Calculated properties

## stannite InZn2CuS4 in I-42m, #121
the study of doping limits (r²SCAN, against HSE06's band edges) results
p-type doping limit above the valence-band top: 0.43 eV
n-type doping limit below the conduction-band bottom: 0.43 eV
higher doping limit: 0.43 eV

## Mg2ZrO4 in C2/m, interstitial Na
r²SCAN, against HSE06's band edges results
defect's donor level, below the conduction-band bottom: 0.97 eV
defect's deepest level, from the nearer band edge: 0.97 eV

## PdCaSi in P21/c, #14, V_{Ca} (q = 0) defect
r2SCAN results
change of the net moment by a vacancy: 0.00 μB

## wurtzite MgS
r²SCAN+rVV10 results
bulk modulus: 61 GPa
lab value: MgS (Fm-3m): bulk modulus 78.9 GPa

## Bi2TeS2 in R3m, #160
r²SCAN+D4 results
shear modulus: 19 GPa
Young's modulus: 47 GPa

## Hf3Zn3N in Fd-3m
r²SCAN+rVV10 results
volume: 15.0 Å³/atom

## Ti4TaC4 in I4/m, interstitial N
r2SCAN results
volume that one added N atom takes up: 0.1 Å³
change of the cell's net moment with one N atom added: 0.00 μB

## AlYC in Cmcm, #63
r²SCAN+D4 results
net magnetic moment: 0.00 μB/atom

## K2TeSe3 in P21/c
r²SCAN+rVV10 results
formation energy: -0.83 eV/atom

## Hf4CN3 (01-18) in R-3m, #166
the study of adsorption in HSE06 (starting from r²SCAN's structures) results
adsorption energy of O by HSE06: -1.181 eV

## Al3Hf3N in Fd-3m, #227, V_{N} (q = 0) defect
r2SCAN results
change of the net moment by a vacancy: 0.00 μB

## Sc3Mo2Ge3 in P63/mcm
r2SCAN results
formation energy: -0.66 eV/atom

## Zr3O in R32
r²SCAN, at 300 K with vibrations results
volume at 300 K with vibrations by r2SCAN: 18.12 Å³ per atom
lab value: Zr3O (R-3c): volume 17.83 Å³/atom (diffraction)

## C2N2 in Pbca, #61
DD-RSH-CAM results
calculated excess of the least direct gap over the band gap by DD-RSH-CAM: 0.00 eV

## SnAu2CdSe3S in Cm, #8
r²SCAN+rVV10 results
formation energy: -0.25 eV/atom

## perovskite HfCdO3
r2SCAN results
volume: 12.4 Å³/atom

## KFePO4 in P21/c
r²SCAN+U results
bulk modulus: 50 GPa

## Ag2SnSeS2 in Cmc21
HSE06+D3 results
net magnetic moment: 0.00 μB/atom

## alpha-Ti4Bi2O11, Sb_{Ti} defect
r²SCAN, against HSE06's band edges results
defect's donor level, below the conduction-band bottom: 0.26 eV
defect's acceptor level, above the valence-band top: 3.33 eV
defect's deepest level, from the nearer band edge: 0.26 eV

## Cu5Ni2La5 in C2/m, #12
r2SCAN results
net magnetic moment: 0.00 μB/atom

## PdCuPbSe3 in P212121, #19
r2SCAN results
net magnetic moment: 0.00 μB/atom

## CuLa16O16Se3S8 in Cm, #8
r2SCAN results
shear modulus: 35 GPa
Young's modulus: 92 GPa

## Cu2AgGeTe4 in I-42m, #121
r²SCAN+rVV10 results
bulk modulus: 57 GPa

## In4ZnP4S in R3m, #160
r²SCAN+rVV10 results
volume: 24.4 Å³/atom